{"formula": "YNbS4", "sg": "P2/c", "xc": "HSE06", "remark": "without LO-TO splitting", "maximum zone-center phonon frequency (no LO-TO splitting) [1/cm]": 440}
{"formula": "rutile-type CaCl2", "xc": "PBEsol", "remark": "without LO-TO splitting", "maximum zone-center phonon frequency (no LO-TO splitting) [1/cm]": 249}
{"formula": "SrS2", "sg": "I4/mcm", "xc": "r²SCAN", "remark": "without LO-TO splitting", "maximum zone-center phonon frequency (no LO-TO splitting) [1/cm]": 487, "measured": "SrS2 (C2/c): highest zone-centre phonon = 474 cm⁻¹ (nanostructure, Raman)"}
{"formula": "InVO4", "sg": "Cmcm", "case": "+1.5% biaxial strain in the (100) plane, other dimensions held", "xc": "r²SCAN", "remark": "without LO-TO splitting", "maximum zone-center phonon frequency (no LO-TO splitting) [1/cm]": 938, "measured": "unstrained InVO4 (Cmcm): highest zone-centre phonon = 918 cm⁻¹ (Raman)"}
{"formula": "orthorhombic B2CdO4", "sg": "No. 66", "xc": "PBEsol", "remark": "without LO-TO splitting", "maximum zone-center phonon frequency (no LO-TO splitting) [1/cm]": 1218}
{"formula": "trigonal C6Si4TaTi", "sg": "No. 156", "xc": "PBEsol", "remark": "without LO-TO splitting", "maximum zone-center phonon frequency (no LO-TO splitting) [1/cm]": 851}
{"formula": "rhombohedral AlGa3In3P7", "sg": "No. 160", "xc": "SevenNet-l3i5 (machine-learned potential)", "remark": "without LO-TO splitting", "maximum zone-center phonon frequency (no LO-TO splitting) [1/cm]": 397}
{"formula": "L10 PtV", "case": "(100)-plane biaxial strain: +1.5%", "xc": "HSE12s", "remark": "without LO-TO splitting", "maximum zone-center phonon frequency (no LO-TO splitting) [1/cm]": 229}
{"formula": "trigonal AuIn3Pd2", "sg": "No. 164", "xc": "SevenNet-0 (machine-learned potential)", "remark": "without LO-TO splitting", "maximum zone-center phonon frequency (no LO-TO splitting) [1/cm]": 124}
{"formula": "monoclinic BaCaNi", "sg": "No. 11", "xc": "PBEsol", "remark": "without LO-TO splitting", "maximum zone-center phonon frequency (no LO-TO splitting) [1/cm]": 182}
{"formula": "rhombohedral ordered Ga0.6Al0.4P0.4Sb0.6", "sg": "No. 160", "case": "+4.5% [11-20]/[1-100] shear strain", "xc": "r²SCAN", "remark": "without LO-TO splitting", "maximum zone-center phonon frequency (no LO-TO splitting) [1/cm]": 424}
{"formula": "cubic GaNbO4", "sg": "No. 216", "xc": "MACE-MPA-0 (machine-learned potential)", "remark": "without LO-TO splitting", "maximum zone-center phonon frequency (no LO-TO splitting) [1/cm]": 918}
{"formula": "rhombohedral ordered Hg0.4Zn0.6S0.4Se0.6", "sg": "No. 160", "case": "at the lattice parameters of Cd2Zn3S2Se3", "xc": "r²SCAN", "remark": "without LO-TO splitting", "maximum zone-center phonon frequency (no LO-TO splitting) [1/cm]": 324}
{"formula": "tetragonal InN3Sc2", "sg": "No. 139", "case": "20 GPa", "xc": "r²SCAN", "remark": "without LO-TO splitting", "maximum zone-center phonon frequency (no LO-TO splitting) [1/cm]": 642}
{"formula": "hexagonal AsClTe", "sg": "No. 186", "case": "+2.4% [1-100] uniaxial strain", "xc": "r²SCAN+D3(BJ)", "remark": "without LO-TO splitting", "maximum zone-center phonon frequency (no LO-TO splitting) [1/cm]": 258}
{"formula": "rhombohedral ordered Cd0.25Zn0.75Se0.5Te0.5", "sg": "No. 160", "case": "+2.25% [11-20] uniaxial strain, lateral dimensions fixed", "xc": "HSE06", "remark": "without LO-TO splitting", "maximum zone-center phonon frequency (no LO-TO splitting) [1/cm]": 218}
{"formula": "trigonal ordered Hg0.5Zn0.5S0.875Se0.125", "sg": "No. 156", "xc": "PBEsol", "remark": "without LO-TO splitting", "maximum zone-center phonon frequency (no LO-TO splitting) [1/cm]": 330}
{"formula": "trigonal Ir2Si3", "sg": "No. 164", "xc": "PET-OMat-S (machine-learned potential)", "remark": "without LO-TO splitting", "maximum zone-center phonon frequency (no LO-TO splitting) [1/cm]": 326}
{"formula": "L12 GeMn3", "sg": "No. 221", "case": "+2.4% [001] uniaxial strain", "xc": "HSE06", "remark": "doubtful; without LO-TO splitting", "maximum zone-center phonon frequency (no LO-TO splitting) [1/cm]": 225}
{"formula": "tetragonal C2CuNa", "sg": "No. 123", "xc": "rev-vdW-DF2", "remark": "without LO-TO splitting", "maximum zone-center phonon frequency (no LO-TO splitting) [1/cm]": 1961}
{"formula": "zinc-blende BeSe", "sg": "F-43m", "case": "at 5 GPa", "xc": "SOGGA11", "remark": "without LO-TO splitting", "maximum zone-center phonon frequency (no LO-TO splitting) [1/cm]": 550, "measured": "BeSe (F-43m): highest zone-centre phonon = 501 cm⁻¹ (film, Raman scattering)"}
{"formula": "orthorhombic ordered Sr0.5Ca0.5Rh2Sn2", "sg": "No. 65", "case": "-1.5% [001] uniaxial strain", "xc": "PET-OMAD-S (machine-learned potential)", "remark": "without LO-TO splitting", "maximum zone-center phonon frequency (no LO-TO splitting) [1/cm]": 237}
{"formula": "tetragonal AuCuZr2", "sg": "No. 123", "xc": "PBEsol", "remark": "without LO-TO splitting", "maximum zone-center phonon frequency (no LO-TO splitting) [1/cm]": 211}
{"formula": "rhombohedral BBr2MgO3TlZn", "sg": "No. 146", "xc": "PBEsol", "remark": "without LO-TO splitting", "maximum zone-center phonon frequency (no LO-TO splitting) [1/cm]": 1255}